- SbBN2 in P3m1, at 4 GPa: DFT (PBE) average DOS within approximately ±0.2 eV of the Fermi level 0.236 states/eV per atom, mean magnitude of the group velocity on the Fermi surface 4.581 10⁵ m/s
- rhombohedral PbGe2Si2 in R3m, rhombohedral, at p = 1 GPa: DFT (PBE) atomic volume 25 Å3/atom
- HgTe in P3221, -2.25% uniaxial strain along [1-100], other dimensions held: DFT (PBEsol) calculated band gap 0.3 eV; vs measured: unstrained HgTe (F-43m): band gap = 0.0 eV (300 K)
- monoclinic SiO2 (silica) in Cc, monoclinic: RPBE effective mass of electrons 0.56 m_e; vs measured: SiO2 (amorphous): electron mass = 0.5 m_e (film, tunnelling effective mass, thermally grown thin oxide, Fowler-Nordheim tunnelling)
- PbCdZrTe4 in R3m: DFT (PBEsol) ΔE_f -0.5 eV per atom
- rhombohedral InGaNAs in R3m, rhombohedral, shear strain of +3% between the [0001] and [1-100] directions: DFT (PBE) strain energy 1.654 meV atom⁻¹, σ_shear 0.903 GPa
- tetragonal ordered PbZr0.5Ti0.5O3 in I4mm, tetragonal: DFT (LDA) calculated band gap 2.1 eV
- orthorhombic GeF2 (germanium difluoride) in P212121, orthorhombic, -4.5% biaxial strain parallel to (100): GLLB-SC calculated minimum direct band gap 6.697 eV
- orthorhombic ordered Hf0.25Zr0.75O2 in Pmm2, orthorhombic, under uniaxial strain of +2.4% in the [001] direction: DFT (LDA) calculated minimum direct band gap 4.148 eV
- rhombohedral Y2ScGaO6 in R3, rhombohedral: DFT (PBEsol) effective mass of electrons 0.50 m_e
- hexagonal NbMoN2 in P-6m2, hexagonal: DFT (r2SCAN) calculated band gap 0.0 eV
- trigonal CdNi3Zn4O8 in P3m1, trigonal: PBE+U cell parameter a 6.726 angstrom, lattice constant c 5.215 angstrom
- monoclinic InGaS3 in C2/m, monoclinic, -0.5% biaxial strain parallel to (001): rev-vdW-DF2 (remark: doubtful) harmonic mean of the directional hole effective masses 1.123 m_e
- orthorhombic SnPbSi2O8 in Imm2, orthorhombic, at p = 5 GPa: DFT (PBEsol) effective mass of electrons 0.24 m_e
- hexagonal TaC (tantalum carbide) in P63/mmc, hexagonal, at p = 10 GPa: DFT (PBE) atomic volume 11 Å3/atom; vs measured: TaC (Fm-3m) at ambient pressure: volume = 11.04 Å³/atom (diffraction)
- rhombohedral TaMoCSi in R3m, rhombohedral: PET-MAD-S 1.6 (machine-learned potential) atomic volume 13 Å3/atom
- tetragonal TaSbO5 in I4mm, tetragonal: PW91 ΔE_f -1.8 eV per atom
- Cs2Au2Br5Cl in Fmm2, +1.5% biaxial strain in the (001) plane: DFT (PBE) cell parameter a 11.29 angstrom, lattice parameter b 11.94 angstrom, lattice constant c 11.09 angstrom, crystal density 4.863 g/cm^3, average nearest-neighbor distance ⟨d_NN⟩ 2.753 angstrom, shortest Cs nearest-neighbour distance 3.987 angstrom
- trigonal PbGeCSi in P3m1, trigonal, -1.2% biaxial strain parallel to (0001): PET-OMAD-S (machine-learned potential) atomic volume 19 Å3/atom
- rhombohedral LaSc2LuO6 in R32, rhombohedral: DFT (PBEsol) (remark: doubtful: it includes the strain energy of another functional's geometry) ΔE_f -3.5 eV per atom
- trigonal ordered MoS0.5Se1.5 in P3m1, trigonal, -1% biaxial strain parallel to (0001): PET-OMAD-S+D3(BJ) (machine-learned potential) strain energy 2.812 meV atom⁻¹, average in-plane stress (σ_xx + σ_yy)/2 (tensile > 0) -2.561 GPa
- orthorhombic InGaAlP3 in Imm2, orthorhombic, +1% biaxial strain parallel to (001): DFT (PBE) atomic volume 23 Å3/atom
- GaAlN2 in P3m1: DFT (r2SCAN) calculated minimum direct band gap 3.384 eV
- orthorhombic Ta2O5 (tantalum pentoxide) in Cmmm, orthorhombic, +0.5% biaxial strain parallel to (100): r2SCAN+rVV10 atomic volume 14 Å3/atom; vs measured: unstrained Ta2O5 (Pmmm): volume = 12.73 Å³/atom (diffraction)